Computed values

## Hf2ZrNbO8 [Pmm2], +2.4% uniaxial strain along [001]
DFT-PBEsol results
lattice constant a: 3.546 Å
lattice constant b: 3.547 Å
lattice constant c: 10.44 Å
crystal density: 8.465 g cm⁻³
avg. NN distance rNN: 2.047 Å
minimum first-shell coordination distance d_min of Zr: 2.060 Å

## hexagonal La₃AgSiS₇ [#173], -0.75% uniaxial strain along [0001]
DFT-r2SCAN results
lattice constant a: 10.51 Å
lattice constant c: 5.776 Å
crystal density: 4.672 g cm⁻³
avg. NN distance rNN: 2.429 Å
minimum first-shell coordination distance d_min of S: 2.097 Å
maximum distance from S to its first-shell neighbors: 2.446 Å
lab value: unstrained La3AgSiS7 (hexagonal, P63): a = 10.39 Å

## hexagonal MoReS₄ [#187]
PBE+D3(BJ) results
lattice constant a: 3.136 Å
lattice constant c: 11.93 Å
crystal density: 6.704 g cm⁻³
avg. NN distance rNN: 2.398 Å
minimum first-shell coordination distance d_min of Mo: 2.399 Å
maximum distance from Mo to its first-shell neighbors: 2.399 Å

## orthorhombic NbMoO₄ [#65]
DFT-PBE results
lattice constant a: 6.991 Å
lattice constant b: 7.030 Å
lattice constant c: 2.826 Å
crystal density: 6.045 g cm⁻³
avg. NN distance rNN: 2.009 Å

## orthorhombic Ba₂SiO₄ [#62], -0.75% biaxial strain in the (010) plane
DFT-PBEsol results
lattice constant a: 7.401 Å
lattice constant b: 5.791 Å
lattice constant c: 10.12 Å
crystal density: 5.617 g cm⁻³
avg. NN distance rNN: 1.921 Å
minimum first-shell coordination distance d_min of Ba: 2.572 Å
lab value: Ba2SiO4 (Pnma): a = 7.513, b = 5.772, c = 10.225 Å (diffraction, on the paper's own axes); unstrained Ba2SiO4 (Pnma): density 5.4 g/cm³

## SiGe [Imm2], +1.6% uniaxial strain along [100]
DFT-PBEsol results
lattice constant a: 3.985 Å
lattice constant b: 3.922 Å
lattice constant c: 27.46 Å
crystal density: 3.897 g cm⁻³
avg. NN distance rNN: 2.396 Å
minimum first-shell coordination distance d_min of Ge: 2.396 Å

## trigonal Mo₃Si₅C₈ [#156], +0.75% biaxial strain in the (0001) plane
DFT-r2SCAN results
lattice constant a: 3.125 Å
lattice constant c: 21.65 Å
crystal density: 4.754 g cm⁻³
avg. NN distance rNN: 1.925 Å
minimum first-shell coordination distance d_min of Si: 1.885 Å
maximum distance from Si to its first-shell neighbors: 1.951 Å

## cuprite Cu₂O
DFT-PBE results
lattice constant a: 4.299 Å
crystal density: 5.983 g cm⁻³
avg. NN distance rNN: 1.861 Å
minimum first-shell coordination distance d_min of Cu: 1.861 Å
maximum distance from Cu to its first-shell neighbors: 1.861 Å
lab value: a = 4.27 Å (cubic, 300 K), density 6 g/cm³ (cubic, 298 K)